Calculated properties

Crystal & Symmetry & expt. & Functional & Remark & Atomic volume [Å³/atom] \\
\hline
SnSiGe2 & P-4m2 & - & revPBE & - & 26.8 \\
body-centered cubic elemental sodium & - & volume 37.71 Å³/atom (5 K, diffraction) & PET-OMat-S (machine-learned potential) & - & 36.9 \\
defect chalcopyrite zinc gallium telluride & - & - & r2SCAN & - & 30.7 \\
monoclinic BiSbTe$_{3}$ & C2/m & - & PBE+D3 & - & 34.0 \\
monoclinic CdMg$_{5}$O$_{6}$ & C2/m & - & SevenNet-0+D3(BJ) (machine-learned potential) & - & 10.0 \\
rhombohedral ordered CdTe$_{0.375}$S$_{0.125}$Se$_{0.5}$ & R3m & - & PBEsol & - & 29.9 \\
tetragonal FeMn & P4/mmm & - & SevenNet-0 (machine-learned potential) & - & 10.5 \\
trigonal ordered Ga$_{0.5}$Al$_{0.5}$N & P3m1 & - & PET-OMat-S (machine-learned potential) & - & 11.2 \\
monoclinic ordered Sn$_{0.75}$Ge$_{0.25}$ & C2/c & - & MACE-MPA-0 (machine-learned potential) & - & 26.1 \\
La3Y3Ta2O14 & Pm & - & r2SCAN & - & 14.0 \\
orthorhombic In$_{3}$As$_{2}$P & Cmc2$_{1}$ & - & PBEsol & - & 27.2 \\
hexagonal TaGeC$_{2}$ & P6$_{3}$mc & - & PET-OMAD-S (machine-learned potential) & - & 13.1 \\
MnP-type platinum monogermanide & Pnma & volume 16.08 Å³/atom (diffraction) & MACE-MPA-0 (machine-learned potential) & - & 16.8 \\
Rb2SbCl6 & Fm-3m & volume 28.96 Å³/atom (293 K, diffraction) & PET-OMAD-S (machine-learned potential) & - & 28.8 \\
cubic sodium hydride (NaH) & Fm$\bar{3}$m & volume 14.53 Å³/atom (diffraction) & PBEsol & - & 13.8 \\
Li5Mg & P-62m & - & SevenNet-0 (machine-learned potential) & - & 19.9 \\
trigonal HgCd$_{2}$S$_{2}$Se & P3m1 & - & Stillinger-Weber (force field) & - & 25.8 \\
ScSnGeSbSeS4 & P3m1 & - & rVV10 & - & 23.8 \\
cubic LaAlO3 & Pm-3m & volume 11.08 Å³/atom (diffraction) & MACE-MPA-0+D3(BJ) (machine-learned potential) & - & 10.9 \\
inverse perovskite SnCa$_{3}$O & - & volume 22.59 Å³/atom (diffraction) & SevenNet-0 (machine-learned potential) & - & 22.7 \\
KMg2Zn2AsO3 & Amm2 & - & SevenNet-0 (machine-learned potential) & - & 18.1 \\
cubic ordered ZnTe$_{0.25}$S$_{0.75}$ & P$\bar{4}$3m & - & PBEsol & - & 21.7 \\
orthorhombic Ti$_{2}$GeO$_{6}$ & C222 & - & r2SCAN & - & 18.8 \\
rhombohedral AlAu$_{4}$ & R$\bar{3}$m & AlAu4 (P213): volume 16.59 Å³/atom (diffraction) & EAM (force field) & doubtful: it relaxed to a cell whose proportions differ from the given one's by over 8% & 17.0 \\